{"formula": "In2PBr", "sg": "Pmn2_1, No. 31", "case": "two-dimensional structure, 2 monolayers", "xc": "PET-OMat-S+D3(BJ) (machine-learned potential)", "cleavage energy [J/m^2]": 0.22}
{"formula": "CrGe2Se2S", "sg": "Immm", "xc": "r2SCAN", "ρ [g cm⁻³]": 5.299, "mean distance to the closest neighbouring atom [Å]": 2.644, "unit cell dimension a [Å]": 3.832, "b [Å]": 5.485, "unit-cell parameter c [Å]": 11.55, "average distance d_avg from Se to the 6 nearest atoms [Å]": 2.748}
{"formula": "Ba4Nb2O9", "sg": "P6_3/m, No. 176", "case": "neutral V_Ba (site 3 of 3), 30-site supercell", "xc": "PBE0@PBE", "theoretical width of the largest electronic gap close to E_F [eV]": 5.074, "theoretical electronic gap between occupied and empty levels [eV]": 1.094, "total spin magnetic moment of the cell [μ_B]": 2, "largest atomic spin magnetic moment [μ_B]": 0.162}
{"formula": "(100)-oriented Zr4CoAu surface", "sg": "I422, No. 97", "case": "13.3 Å thick film", "xc": "RPBE", "density of states within about 0.2 eV of the Fermi energy [states/eV per atom]": 1.301}
{"formula": "In2GaSb3", "sg": "P3m1, No. 156", "case": "Cd_In (site 2 of 2), substitution level 1/8", "xc": "r2SCAN", "energy of substitution [eV]": 0.56}
{"formula": "SrZrNi4P4", "sg": "C2/m, No. 12", "case": "neutral O_i, relative to the pure elements, supercell of 30 atoms", "xc": "PBEsol", "formation energy E_f [eV]": -0.75}
{"formula": "(10-10)-oriented 1T-PtTe2 surface", "case": "7.0 Å thick film", "experimental value": "PtTe2 (1T, P-3m1): work function 4.65 eV (single crystal, (001) face, ultraviolet photoelectron spectroscopy)", "xc": "PBEsol", "work function φ [eV]": 4.87}
{"formula": "Sn2Si2SO7", "sg": "Cm, No. 8", "xc": "SCAN", "hole effective mass m_h* harmonically averaged over directions [m_e]": 1.097}
{"formula": "Na3Cl2I", "sg": "P-3m1, No. 164", "xc": "PBEsol", "average electron effective mass [m_e]": 0.36}
{"formula": "CrPS4", "sg": "C2/m, No. 12", "case": "neutral P_Cr, 36-site supercell", "xc": "r²SCAN+rVV10", "total spin magnetic moment of the cell [μ_B]": 15, "largest atomic spin magnetic moment [μ_B]": 2.726}
{"formula": "TaNbP2", "sg": "P-6m2, No. 187", "xc": "PBE", "unit cell dimension a [Å]": 4.244, "unit-cell parameter c [Å]": 4.972, "ρ [g cm⁻³]": 7.188, "mean distance to the closest neighbouring atom [Å]": 2.450, "average distance d_avg from P to the 5 nearest atoms [Å]": 2.465}
{"formula": "ZnCdC2O6", "sg": "R-3, No. 148", "case": "neutral V_O, 40-site supercell", "xc": "r2SCAN", "mean radial shift ⟨Δr⟩ of the defect's first neighbours (negative if inward) [Å]": -0.111, "maximum change in position of a host atom [Å]": 0.533}
{"formula": "cubic perovskite BaZrO3", "experimental value": "band gap 5.3 eV (cubic perovskite)", "xc": "r2SCAN", "theoretical width of the largest electronic gap close to E_F [eV]": 3.797, "theoretical electronic gap between occupied and empty levels [eV]": 3.797}
{"formula": "ScCu2AlO4", "sg": "P-3m1, No. 164", "case": "neutral V_O (next to 3 Al and 1 Cu), relative to the pure elements, supercell of 32 atoms", "xc": "LDA", "remark": "doubtful: it includes the strain energy of another functional's geometry", "formation energy E_f [eV]": 6.02}
{"formula": "BaCdPbO4", "sg": "I4mm, No. 107", "xc": "PBEsol", "remark": "doubtful: it includes the strain energy of another functional's geometry", "formation energy [eV per atom]": -1.32}
{"formula": "(10-10)-oriented ThRhAl surface", "sg": "P-62m, No. 189", "case": "6.1 Å thick film", "xc": "PBEsol", "γ_surf [J/m^2]": 1.63}
{"formula": "Nb2SnS", "sg": "Imm2", "case": "(010) surface, 7.1 Å film", "xc": "PBE", "γ_surf [J/m^2]": 1.53}
{"formula": "TiMo5", "sg": "P2/m", "case": "(100) surface, 8.2 Å film", "xc": "PBE", "remark": "doubtful: it includes the strain energy of another functional's geometry", "γ_surf [J/m^2]": 3.36}
{"formula": "AuAsP2Se7", "sg": "C2", "case": "sheet, 1 layer", "xc": "LDA", "remark": "doubtful", "ionization potential (IP) [eV]": 5.10}
{"formula": "(110)-oriented Hf5CN4 surface", "sg": "I4/m, No. 87", "case": "15.3 Å thick film", "xc": "PBE", "density of states within about 0.2 eV of the Fermi energy [states/eV per atom]": 0.326}
{"formula": "(110)-oriented RuFe2Ni surface", "sg": "P4/mmm, No. 123", "case": "4.2 Å thick film", "xc": "PBE", "net spin moment [Bohr magnetons per atom]": 1.97}
{"formula": "HgTiN2", "sg": "P3m1, No. 156", "case": "O_N (4-fold site), substitution level 1/18", "xc": "PBE", "theoretical width of the largest electronic gap close to E_F [eV]": 0.946, "theoretical electronic gap between occupied and empty levels [eV]": 0.000}
{"formula": "SrLaCuO4", "sg": "I4mm, No. 107", "case": "N_O (next to 1 Cu and 1 La), 25% N doping", "xc": "MS2", "density of states within about 0.4 eV of the Fermi energy [states/eV per atom]": 0.350}
{"formula": "(110)-oriented HfTiSi2 surface", "sg": "P2_1/m, No. 11", "case": "6.0 Å thick film", "xc": "r2SCAN", "density of states within about 0.2 eV of the Fermi energy [states/eV per atom]": 0.675}